DFT results

TaWMo3 in Cm / EAM (force field) / Hill shear modulus: 117.0 GPa / isotropic Young's modulus in the Voigt–Reuss–Hill (VRH) scheme: 305.7 GPa / polycrystalline Poisson's ratio ν (Hill average): 0.306 / longitudinal sound velocity v_l (polycrystalline): 5.580 km/s / aggregate shear-wave velocity V_S: 2.947 km/s / Debye characteristic temperature from elastic data: 388.6 K
Al4GeO8 in C2/m, monoclinic, (001) facet, thickness t = 7.6 Å / LAK (remark: doubtful: it includes the strain energy of another functional's geometry) / surface energy σ: 1.54 J/m^2
MnPSe3 in C2/m, monoclinic / rVV10 (remark: not the ground state) / density of states N(E) averaged over approximately E_F ± 0.2 eV: 0.312 states/eV per atom / spin polarisation in the vicinity of the Fermi level: 31.36 % / maximum atom-resolved spin moment: 4.194 μB [observed: MnPSe3 (R-3): ordered moment 4.67 μB (for Mn, give or take 0.15, at 15 K, by neutron total scattering, on a powder)]
Ni2Cu3 in Immm, (001) surface, 19.0 Å film / PBEsol / vacuum work function: 4.10 eV
MoWSe4 in C2/m, monoclinic, sheet, 1-layer-thick film / PBE / ionization potential (IP): 5.18 eV
InSe in Cm, monoclinic / HSE06+D3(BJ) / calculated E_g: 1.03 eV [observed: InSe (layered bulk crystal, polytype not specified, R3m): band gap 1.35 eV (optical transmission)]
NbMoN2 in P3m1, neutral O interstitial, 32-atom cell / PBE / density of states N(E) averaged over approximately E_F ± 0.4 eV: 0.337 states/eV per atom
Cu2InAlO4 in P2/m, monoclinic, V_Cu^0 center (site 1 of 2), 32-atom supercell / PBEsol / average nearest-neighbor outward relaxation at the defect site: 0.016 Å / maximum host-atom displacement Δr_max: 0.236 Å
Ge4Se3Te in Cmc21, orthorhombic, sheet, 2 ML / LDA (remark: doubtful) / EA: 3.91 eV
wurtzite AlP, (11-20) facet, thickness t = 9.7 Å / PBEsol+D3 (remark: doubtful: it includes the strain energy of another functional's geometry) / surface energy σ: 1.07 J/m^2
MgCdTe2 in I-42d, tetragonal, (110) facet, thickness t = 6.9 Å / HSE06@PBE / calculated E_g: 2.61 eV
AlSb, (110) facet, thickness t = 8.7 Å / PBE / EA: 4.16 eV [observed: electron affinity 3.65 eV (single crystal, (110) face, photoelectric threshold minus gap)]